Computed values

Be5Se4S (I-4)
functional: r2SCAN+rVV10
volume: 16 Å3/atom

Sr4Au2BiSb (P4/mmm)
functional: r2SCAN+rVV10
volume: 30 Å3/atom

Sr2CuNb5O10 (Pma2)
functional: r2SCAN meta-GGA
volume: 13 Å3/atom

SnS (R3m)
functional: r2SCAN+rVV10
volume: 25 Å3/atom
experiment: SnS (Pnma): volume = 24.31 Å³/atom (diffraction)

Be2Si9S20 (P-42m)
functional: HSE06 hybrid DFT
volume: 24 Å3/atom

TiWC2 (P63/mmc)
functional: DFT (PBEsol)
volume: 10 Å3/atom

SiOS (C2221)
functional: vdW-DF-cx
volume: 17 Å3/atom

CsRbZn2MnTe4 (Ima2)
functional: r2SCAN+rVV10
volume: 34 Å3/atom

SiSeS (Pmmn)
functional: rev-vdW-DF2
volume: 23 Å3/atom

CaMg2Bi2 (R-3m)
functional: HSE06+D3
volume: 29 Å3/atom
experiment: CaMg2Bi2 (P-3m1): volume = 29.76 Å³/atom (diffraction)

Ta2ReMn (Fm-3m)
functional: r2SCAN meta-GGA
volume: 15 Å3/atom

TlPO3 (P-421c)
functional: r2SCAN meta-GGA
volume: 18 Å3/atom